Crystal  Space group  System  expt.  Theory  Remark  Result
Cs2SrZn2S4  C2/m  -  -  HLE17  doubtful  directionally averaged hole effective mass (harmonic mean) 1.327 m_e
KCa2InI6  R3  -  -  TASK  -  computed energy gap 4.67 eV
ordered LaP0.25As0.25Sb0.5  P2/m  uniaxial strain ∥ [001]: +1%, transverse dimensions constant  -  HSE06  -  computed energy gap 0.00 eV
beta-HgI2  -  pressure: 2 GPa  HgI2 (Cmc21): a = 4.734, b = 7.408, c = 13.943 Å (diffraction, on the paper's own axes); HgI2 (β (yellow, orthorhombic), Cmc21) at ambient pressure: density 6.094 g/cm³  HSE06+D3  -  lattice parameter along the a axis 4.363 Å; b-axis lattice constant 7.410 Å; lattice constant c 13.27 Å; mass density 7.037 g/cm³; average distance from each atom to its closest neighbor 2.657 Å; distance from iodine to the closest atom in its first coordination shell 2.657 Å
In5N2As3  R3m  pressure: 3 GPa  -  r2SCAN+SOC  -  V/N 22.0 A^3/atom
PdNi2InSb  P3m1  pressure: 10 GPa  -  r2SCAN  without LO-TO splitting  ω_max(Γ) 302 cm^-1
Zn2ScNO2  Cmc21  on the lattice of Zn2GaNO2  -  MACE-MPA-0 (machine-learned potential)  -  lowest ω_opt(Γ) (< 0 if imaginary) 95.98 cm^-1
cubic BaFeO3  Pm-3m  -  BaFeO3 (R3m): volume 13.08 Å³/atom (293 K, diffraction)  rSCAN  -  V/N 12.2 A^3/atom
Mn3Ni  Pm-3m  -  -  PET-OMat-S (machine-learned potential)  -  formation energy -0.06 eV/atom
Cu2ZnSiSe2Te2  Fmm2  -  -  PET-OMAD-S (machine-learned potential)  -  V/N 23.4 A^3/atom
ordered Mo0.5W1.5Ta  Amm2  -  -  EAM (force field)  -  lowest ω_opt(Γ) (< 0 if imaginary) 93.95 cm^-1
PbSc2SnO6  R3  -  -  PBEsol  without LO-TO splitting  ω_max(Γ) 654 cm^-1